Computed values

compound, symmetry, case, theory, remark, result, measured
AgMnInSe3, P1, -, DFT-PBEsol, doubtful: the gap is so narrow that the bands may be inverted, hole conductivity effective mass (directional harmonic mean) 1.134 m_0, -
MgZnO2, P-4m2, -1.5% (001) biaxial strain, WC, -, calculated E_g (direct) 1.630 eV, "MgZnO2 (alloy, P63mc): band gap 4.5 eV (film)"